DFT results

cubic VZn₃ (Pm3̄m), -1.5% (001) biaxial strain
functional: DFT (PBEsol)
electronic DOS in a window of about ±0.2 eV centered on the Fermi energy: 0.491 states/eV per atom
mean Fermi speed: 3.594 10⁵ m/s

trigonal In₂AuSb₃ (P3̄m1)
functional: DFT (r2SCAN)
calculated density: 8.222 g/cm³
average nearest-neighbor distance: 2.906 Å
lattice parameter along the a axis: 4.255 Å
unit-cell edge length c: 10.20 Å
mean distance d_avg of the 6 nearest atoms from the Au site: 2.820 Å

KNbO3 (Amm2)
functional: DFT (PBEsol)
lattice parameter along the a axis: 3.963 Å
lattice parameter b: 5.681 Å
unit-cell edge length c: 5.698 Å
calculated density: 4.660 g/cm³
average nearest-neighbor distance: 2.078 Å
shortest Nb–neighbor distance in the first coordination shell: 1.887 Å
experiment: a = 3.971, b = 5.697, c = 5.72 Å (diffraction, on the paper's own axes), density = 4.62 g/cm³ (distorted perovskite)

orthorhombic InGaSe₂ (I222)
functional: MACE-MPA-0 (machine-learned potential)
V/N: 27 Å3/atom